First-principles data

## NaTbO2 (C2/m), P2/m atomic arrangement with 50% mixed pairs
HSE results
remark: doubtful: it includes the strain energy of another functional's geometry
configurational energy (R-3m ordering taken as zero): 0.014 meV per atom

## W2VMoS8 (Imm2)
rev-vdW-DF2 results
atomic volume: 17.6 Å³ per atom

## Sb8Se9 (R-3m), (0001) in-plane biaxial strain of +1%
r2SCAN+D3(BJ) results
lattice strain Δd/d0 of the (0001) planes: -1.368 %

## C6H6N2O5 (P21/c), at p = 4 GPa
CHGNet 0.3.0+D3(BJ) (machine-learned potential) results
atomic volume: 8.2 Å³ per atom
expt.: C6H6N2O5 (P21/c) at ambient pressure: volume 10.14 Å³/atom (150 K, diffraction)

## OsO4 (I-42m)
HSE06+D3 results
remark: doubtful
hole effective mass mh* harmonically averaged over directions: 5.008 m_e

## V11Co (Immm)
MEAM (force field) results
remark: without LO-TO splitting
ω_max(Γ): 249 cm-1

## TiVNb16 (C2/m)
mBEEF results
DOS within ~0.4 eV of EF: 1.444 states/eV per atom

## Ti3Nb2VGeSi2 (Amm2)
PET-MAD-S 1.6 (machine-learned potential) results
VRH shear modulus G: 86.27 GPa
VRH Young's modulus: 219.9 GPa
Poisson's ratio from the Hill-averaged bulk and shear moduli: 0.274
polycrystalline longitudinal sound velocity: 6.804 km/s
transverse sound velocity vt of the polycrystalline aggregate: 3.795 km/s
Debye temperature ΘD from the average sound velocity: 502.6 K